PBE gives AlGa3In4N8 (P-4) a mean electron effective mass of 0.07 electron masses.
GW (G0W0 from PBE) gives SiGe5 (I-4m2) (at 1.5 GPa) a calculated band gap of 0.83 eV.
PBEsol predicts that Au2Cu (P63/mmc) has a density of states within about 0.2 eV of the Fermi level of 0.291 states/eV per atom.
vdW-DF predicts that Ga2InYN4 (Pmmm) (remark: doubtful) has a density of states within about 0.2 eV of the Fermi level of 0.166 states/eV per atom.
MACE-MPA-0 (machine-learned potential) predicts that TiZr2Nb2N5 (R-3m) has a formation energy of -1.43 eV per atom.
PBE+D3(BJ) gives Si2CGe (P-4m2) (-2% biaxial strain in the (001) plane) a density of states within about 0.2 eV of the Fermi level of 0.232 states/eV per atom, an energy relative to the unstrained cell of 7.497 meV/atom and a mean in-plane stress, positive in tension of -3.512 GPa.
LDA predicts that cubic TiSrO3 (remark: without LO-TO splitting) has a highest zone-center phonon frequency of 560 cm⁻¹. As measured, it has a highest zone-centre phonon of 546 cm⁻¹ (cubic perovskite, earlier experimental reports).
LDA gives WTaS2Se2 (P3m1) (at 6 GPa) a density of states within about 0.2 eV of the Fermi level of 0.430 states/eV per atom.
PBEsol predicts that Al2Pt3Co3 (Fmmm) (spins alternating (001) planes) has a density of states within about 0.4 eV of the Fermi level of 1.160 states/eV per atom, a largest spin moment on one atom of 1.193 μB and an energy relative to the ferromagnetic start of 27.64 meV per Co atom.
PBE gives OsMg4N4 (P-43m) (remark: doubtful: it includes the strain energy of another functional's geometry) a formation energy of 0.30 eV per atom.
r2SCAN gives LaHg2 (P6/mmm) (remark: without LO-TO splitting) a highest zone-center phonon frequency of 117 cm⁻¹.
PET-OMat-S (machine-learned potential) predicts that In4N2PSb (Cm) has a shear modulus (Hill average) of 23.24 GPa, a Young's modulus (Hill average) of 61.92 GPa, a Poisson's ratio (Hill average) of 0.332, a Vickers hardness (empirical estimate) of 3.510 GPa, a longitudinal speed of sound in a polycrystal of 3.987 km/s and a transverse speed of sound in a polycrystal of 2.000 km/s.